Simulation summary

1. VTiH4 (R-3m, no. 166): r2SCAN meta-GGA atomic volume 6.8 Å³ per atom
2. Be2CuEu3Ge3 (P-6m2, no. 187): r2SCAN meta-GGA formation energy -0.54 eV/atom
3. AlRb2S2I (Cccm, no. 66): HSEsol net spin moment 0.00 Bohr magnetons per atom
4. aluminum azide (R-3, no. 148): an optimally tuned hybrid (PBE-based) excess of the minimum direct energy gap over Eg as predicted by the optimally tuned hybrid 0.50 eV, tuned amount of Fock exchange in the short range 42.4 %, mean-square spread of the Wannier orbital chosen for optimal tuning 2.31 Å²
5. Be3CuNa2P3 (Imm2, no. 44): r2SCAN+rVV10 net spin moment 0.00 Bohr magnetons per atom
6. Mn2OF2 (I-42d): a study of an altermagnet's splitting in HSE06 (with r2SCAN+U's k-mesh correction) HSE06 mean altermagnetic band splitting 0.057 eV
7. Sb2TeSe2 (R-3m, no. 166): r2SCAN+D4 atomic volume 29.3 Å³ per atom; vs measured: Sb2TeSe2 (R3m): volume 28.79 Å³/atom (diffraction)
8. ZnCsAsO4 (Pna21, no. 33): r2SCAN+rVV10 atomic volume 17.8 Å³ per atom
9. strontium iodate (P-3, no. 147): HSE06 hybrid DFT calculated minimum direct band gap 5.69 eV
10. Bi5TiTb3 (P63/mcm, no. 193): r2SCAN+rVV10 shear modulus μ 32 GPa, modulus of elasticity in tension 83 GPa
11. Rh3Ce2Si (R-3m, no. 166): r2SCAN meta-GGA atomic volume 17.5 Å³ per atom
12. MgPb2F6 (R3, no. 146): r2SCAN+rVV10 atomic volume 14.7 Å³ per atom
13. HfGePo2Te2 (Cm): vdW-DF-cx calculated difference between the minimum direct gap and the fundamental band gap of the freestanding monolayer 0.06 eV, ionisation energy of a free-standing layer 4.33 eV, vacuum-level shift from one side of a freestanding layer to the other 0.23 eV, calculated Eg(monolayer) − Eg(bulk) 0.31 eV, net magnetic moment per unit area of a freestanding monolayer 0 μB per nm²
14. LiAs2O3Cl (P6mm, no. 183): HSE06 hybrid DFT calculated bandgap 5.11 eV
15. boron nitride (P63/mmc, no. 194): DFT (PBE) formation energy -1.25 eV/atom; vs measured: BN (hexagonal, P63/mmc): formation enthalpy -60.7 kcal/mol (298 K, combustion calorimetry)
16. Au8CuMg (P4/m, no. 83): r2SCAN meta-GGA formation energy -0.17 eV/atom